DFT results

[GGA-PBEsol] Ca2YF7 (P-1): formation energy = -4.00 eV atom⁻¹
[r2SCAN+U] Rb2LiTiF6 (Fm-3m): mass density = 4.02 g/cm³, E_hull (compound itself excluded from the hull) = -22 meV per atom
[r²SCAN] K2AgAuO4 (Amm2, #38): magnetic moment per atom = 0.00 Bohr magnetons per atom
[r²SCAN] Mo2Mn4InAl (R-3m, #166): mean atomic volume = 15.3 A^3/atom
[r²SCAN] CrTiN2 (R-3m, #166): mass density = 5.79 g/cm³, E_hull (compound itself excluded from the hull) = 29 meV per atom, E_coh = 5.81 eV atom⁻¹, Fermi-level density of states = 0.25 per eV per atom
[r2SCAN+U] PbNiPdF6 (Pc, #7): magnetic moment per atom = 0.00 Bohr magnetons per atom
[r2SCANh] VOF (vanadium(III) oxyfluoride) (Pmn2_1, #31): calculated smallest direct gap = 1.67 eV, mass density = 4.38 g/cm³; vs lab value: VOF (rutile, P42/mnm): density 4.41 g/cm³ (X-ray density, X-ray cell)
[r²SCAN] BaPrNiO4 (Cmmm, #65): mean atomic volume = 13.6 A^3/atom
[r²SCAN] Zr3Al2 (P4_2/mnm, #136): mean atomic volume = 20.5 A^3/atom
[r²SCAN] LaC6 (R-3m, #166): mean atomic volume = 11.2 A^3/atom
[HSE] HfWO5 (C2/c, #15): magnetic moment per atom = 0.00 Bohr magnetons per atom
[GGA-PBE] Lu2TaW2Si4 (P2_1/c, #14): E_hull (compound itself excluded from the hull) = -29 meV per atom
[r²SCAN] YbNiGa2 (Cmcm): magnetic moment per atom = 0.00 Bohr magnetons per atom
[r2SCAN+D4] La2GeI2 (P-3m1, #164): mass density = 5.24 g/cm³, E_hull (compound itself excluded from the hull) = -19 meV per atom
[PBEsol+DMFT at 600 K with a fixed double counting, paramagnetic] Ca2Mn2NiAs3 (P6_3/mmc, #194), double counting: fixed, kelvin: 600: DMFT gap in the paramagnetic phase = 0.0 eV, largest screened local moment along one axis from paramagnetic DMFT = 3.8 μ_B, largest unscreened (instantaneous) local moment along one axis within DMFT = 3.88 μ_B
[HSE] LiAcSiO4 (I-4, #82): formation energy = -3.08 eV atom⁻¹
[r²SCAN] TiRu2Os3Al4 (R-3m): bulk modulus B = 243 GPa
[r²SCAN] CaFeVO5 (P212121): mean atomic volume = 12.4 A^3/atom
[r²SCAN] defect chalcopyrite cadmium aluminum selenide: bulk modulus B = 39 GPa; vs lab value: bulk modulus 52.1 GPa (at room temperature, by high-pressure x-ray diffraction)
[HSE] K2NiF6 (potassium hexafluoronickelate) (Fm-3m, #225): calculated smallest direct gap = 4.60 eV
[GGA-PBE] YBiSe3 (Pnma, #62): mass density = 6.57 g/cm³, E_hull (compound itself excluded from the hull) = 41 meV per atom, E_coh = 4.03 eV atom⁻¹
[r²SCAN] SmMg4Tl5 (P4/m, #83): mean atomic volume = 24.7 A^3/atom
[r²SCAN] Nd2ZnGa (Fm-3m, #225): E_hull (compound itself excluded from the hull) = 21 meV per atom, Fermi-level density of states = 0.81 per eV per atom
[HSE] EuCo2As2 (I4/mmm, #139): calculated E_g = 0.00 eV